Simulation summary

formula	symmetry	experiment	method	remark	mean atomic volume [Å³ per atom]
V<sub>2</sub>B<sub>3</sub>	Cmcm, orthorhombic	volume = 8.41 Å³/atom (diffraction)	PET-OMat-S (machine-learned potential)	-	8.3
Pt2GeSi	Pmn21	-	PBEsol	-	15.5
In<sub>2</sub>AlN<sub>3</sub>	Cmc2<sub>1</sub>, orthorhombic	-	PBEsol	-	13.6
trigonal TaMo2WCN3	P3m1	-	PET-OMat-S (machine-learned potential)	-	10.5
cubic sodium scandium mercury antimonide (NaSc3HgSb4)	#215	-	PET-OMat-S (machine-learned potential)	-	34.0
tetragonal strontium tin ruthenium oxide (Sr2SnRuO6)	#87	-	PBE	not the ground state	13.2
Ga<sub>6</sub>NP<sub>2</sub>As<sub>3</sub>	Cm, monoclinic	-	GFN1-xTB (tight binding)	-	21.4
TiSnS<sub>4</sub>	C2/m, monoclinic	-	PBE+D3(BJ)	-	20.5
wurtzite zinc selenide	-	volume = 22.39 Å³/atom (diffraction)	PET-OMAD-S (machine-learned potential)	-	22.4
GaAlO3	R32	-	r2SCAN	-	9.1
ZrSn<sub>2</sub>GeO<sub>8</sub>	Pm, monoclinic	-	SevenNet-l3i5 (machine-learned potential)	-	12.1
Si5C3	P-43m	-	MEAM (force field)	-	12.8
KCl (potassium chloride)	-	volume = 30.94 Å³/atom (diffraction)	LDA	-	28.3
W<sub>7</sub>Ta	P-4m2, tetragonal	-	EAM (force field)	-	16.8
zinc-blende SnSi	-	-	r2SCAN	-	27.4
Zn<sub>4</sub>S<sub>3</sub>Se	Amm2, orthorhombic	-	LDA	-	19.2